DFT results

Task: estimate the r2SCAN result for fersmite (Nb2CaO6).
Answer: a 14.997 angstrom
In experiments on Nb2CaO6 (Pbcn), a = 14.981, b = 5.749, c = 5.224 Å (powder, X-ray diffraction, on the paper's own axes).

Q: What does HSE06 give for aragonite CaCO3 (space group Pnma)?
A: The a is 5.768 angstrom, the lattice parameter b is 4.964 angstrom and the c-axis lattice parameter is 7.968 angstrom.
In experiments on it, a = 5.742, b = 4.961, c = 7.97 Å (diffraction, on the paper's own axes).

Q: What does optB86b-vdW give for L12 SnPd3 (space group Pm-3m)?
A: The a is 4.005 angstrom.
As measured, it has a = 3.978 Å (ordered Cu3Au type).

Q: What does revPBE give for Cu2Sb (space group P4/nmm)?
A: The a is 4.069 angstrom and the c-axis lattice parameter is 6.178 angstrom.
When it is measured, a = 4, c = 6.092 Å (tetragonal).

Task: estimate the LDA result for monoclinic FeTe2O5Br (space group P21/c) (remark: it relaxed far from the starting structure).
Answer: a 13.320 angstrom, lattice parameter b 6.440 angstrom, c-axis lattice parameter 13.848 angstrom and angle between the a and c axes 112.65 °

Task: estimate the optB88-vdW result for hexagonal GaTi2N (space group P63/mmc).
Answer: a 3.014 angstrom and c-axis lattice parameter 13.259 angstrom
As measured, it has a = 3.003 Å (hexagonal).

Task: estimate the vdW-DF3-opt2 result for orthorhombic HgBaSe2 (space group Pmc21).
Answer: a 4.377 angstrom, lattice parameter b 14.889 angstrom and c-axis lattice parameter 7.591 angstrom
As measured, it has a = 4.358, b = 14.881, c = 7.59 Å (153 K, diffraction, on the paper's own axes).

Task: estimate the r2SCAN+D4 result for orthorhombic GeS (space group Pnma).
Answer: a 10.619 angstrom, lattice parameter b 3.596 angstrom and c-axis lattice parameter 4.454 angstrom
Measurements on it find a = 10.44, b = 3.65, c = 4.3 Å (diffraction, on the paper's own axes).

Task: estimate the RPBE result for triclinic MnCu6La4S10 (space group P-1).
Answer: a 6.718 angstrom, lattice parameter b 7.385 angstrom, c-axis lattice parameter 8.949 angstrom, unit-cell parameter α 83.48 °, angle between the a and c axes 74.39 ° and unit-cell parameter γ 89.59 °

Q: What does PBE+D3 give for YAG (Al5Y3O12) (space group Ia-3d)?
A: The a is 12.030 angstrom.
As measured, Al5Y3O12 (Ia-3d) has a = 12 Å (cubic).

Q: What does vdW-DF-cx give for cubic TiCu3LiS4 (space group P-43m)?
A: The a is 5.441 angstrom.
When it is measured, a = 5.506 Å (single crystal, 293 K, single-crystal X-ray diffraction).

Task: estimate the r2SCAN+D3 result for NdN (space group Fm-3m).
Answer: a 5.139 angstrom
When NdN (Fm-3m) is measured, a = 5.132 Å (B1).

Q: What does rVV10 give for Heusler SnTiRu2?
A: The a is 6.336 angstrom.

Task: estimate the rev-vdW-DF2 result for tetragonal Tl6SeI4 (space group P4/mnc).
Answer: a 9.202 angstrom and c-axis lattice parameter 9.737 angstrom
Measurements on it find a = 9.18, c = 9.68 Å.

Task: estimate the PBEsol result for zircon-type LuPO4.
Answer: a 6.793 angstrom and c-axis lattice parameter 5.939 angstrom
In experiments on it, a = 6.792, c = 5.954 Å (diffraction).

Task: estimate the AM05 result for antifluorite Na2S (space group Fm-3m).
Answer: a 6.552 angstrom
In experiments on it, a = 6.53 Å (fluorite, X-ray diffraction).